Computed values

| compound | space group | case | method | remark | result | expt. |
|---|---|---|---|---|---|---|
| Al4Ti2C5 | R-3m | neutral Ti vacancy, 33-atom cell | GGA-PBEsol | - | density of states within about 0.4 eV of the Fermi energy 0.323 states/eV per atom | - |
| Cu₂GeHgS₃Te | Cm, #8 | - | r²SCAN | - | calculated band-gap energy 0.20 eV | - |
| InNOZn | Pca2₁, #29 | - | r²SCAN | - | lattice constant a 5.874 Å; cell parameter along the b axis 6.818 Å; unit-cell parameter c 5.463 Å | - |
| ordered W₁.₅Mo₁.₅Ni | P4mm, #99 | - | r²SCAN | - | density of states within about 0.4 eV of the Fermi energy 0.825 states/eV per atom | - |
| Ag-Au-Cu-Ga compound Ag₃AuCu₂Ga₄ | Amm2, #38 | - | GGA-PBEsol | doubtful: it relaxed to a cell whose proportions differ from the given one's by over 8% | density of states within about 0.4 eV of the Fermi energy 0.301 states/eV per atom; highest Γ-point phonon frequency of the simulation cell 210.1 cm^-1; formation energy referenced to the I4mm phases of Ag₂CuGa₂ and Au₂CuGa₂ -4.332 meV per atom | - |
| Zr4NbN4 | I4/m | (100) surface, 7.1 Å film | r²SCAN+D3(BJ)+SOC | - | density of states within about 0.2 eV of the Fermi energy 0.373 states/eV per atom | - |
| Mg-La-Ag-In compound MgLaAgIn | F4̄3m, #216 | - | PET-MAD-S 1.6 (machine-learned potential) | without LO-TO splitting | highest-frequency Γ mode without LO–TO splitting 169 cm^-1 | - |
| GaAlAs2 | Pm | neutral Al vacancy (site 3 of 3), 48-atom cell, from the pure elements | PET-OMat-S (machine-learned potential) | - | E_form 3.51 eV | - |
| As₅BGa₂In₂ | I4̄m2, #119 | (1 0 0) face, 4.0 Å thick layer | HISS | - | ionisation energy 5.32 eV | - |
| BaAu₂GaGe (barium gold gallium germanide) | P4/nmm, #129 | (1 0 0) face, 6.9 Å thick layer | HSE12s+SOC | - | calculated band-gap energy 0.00 eV | - |
| Heusler Co₂GaNb | - | point defect Cd_Ga, 1 out of 8 | r²SCAN | - | lattice constant a 5.945 Å; ⟨dNN⟩ (dopant site, 8-fold coordination) 2.641 Å; volume change per atom 1.065 % | - |
| CaNiGe (calcium nickel germanide) | P4/nmm, #129 | (1 0 0) face, 8.3 Å thick layer | GGA-PBEsol | - | vacuum work function 3.32 eV | - |
| Cd₂SeTe₂Zn | I4̄m2, #119 | neutral point defect V_Zn, 30-atom supercell | r²SCAN | - | average outward displacement of the defect's nearest neighbors -0.148 Å; displacement d_max of the most displaced host atom 0.153 Å | - |
| orthorhombic BaS₃V | - | - | GGA-PBEsol | - | formation energy per atom -1.48 eV atom⁻¹ | - |
| Zr-Co-Au compound Zr₂Co₂Au | P4/mbm, #127 | (1 0 0) face, 10.3 Å thick layer | r²SCAN | - | vacuum work function 3.61 eV | - |
| Al | P4132 | (001) surface, 6.9 Å film | r²SCAN | - | vacuum work function 4.20 eV | Al (fcc, Fm-3m): work function = 4.41 eV ((001) face) |
| Y3Rh4In7 | P-1 | neutral Rh vacancy (9-fold site), 28-atom cell | HSE | - | density of states within about 0.4 eV of the Fermi energy 0.418 states/eV per atom | - |
| CsGdTe₄ (cesium gadolinium telluride) | P4/nbm, #125 | (1 0 0) face, 13.5 Å thick layer | LDA+U | - | total magnetic moment per atom 1.17 μ_B/atom | - |
| Hf-Fe-In compound Hf₃Fe₂In | P4/mmm, #123 | neutral point defect Hfᵢ, 24-atom supercell | AM05 | - | density of states within about 0.4 eV of the Fermi energy 0.741 states/eV per atom | - |
| Ba3Au2Zn2As4 | P-3m1 | neutral As vacancy (3-fold site), 33-atom cell, from the pure elements | optPBE-vdW | doubtful: it includes the strain energy of another functional's geometry | E_form 2.23 eV | - |
| Fe₂Na₂OSe₂ | I4/mmm, #139 | - | r²SCAN | - | density of states within about 0.4 eV of the Fermi energy 0.298 states/eV per atom; spin polarisation in the vicinity of the Fermi level -78.99 %; maximum spin magnetic moment on a single atom 3.511 μ_B | ordered moment = 3 μB (powder, for Fe, 57Fe Mössbauer hyperfine field extrapolated to 0 K) |
| Zr5C4O | C2/m | N substituting for C (site 1 of 2), 1 in 12 | HSE12s | - | density of states within about 0.4 eV of the Fermi energy 0.243 states/eV per atom | - |
| Y-Sc-Ni-Zn compound YScNi₂Zn | Imm2, #44 | (0 1 0) face, 10.4 Å thick layer | r²SCAN | - | density of states within about 0.2 eV of the Fermi energy 0.835 states/eV per atom | - |
| Y3RhAl3Sn2 | P-62m | (10-10) surface, 12.4 Å film | r²SCAN | - | surface energy per unit area 1.07 J m⁻² | - |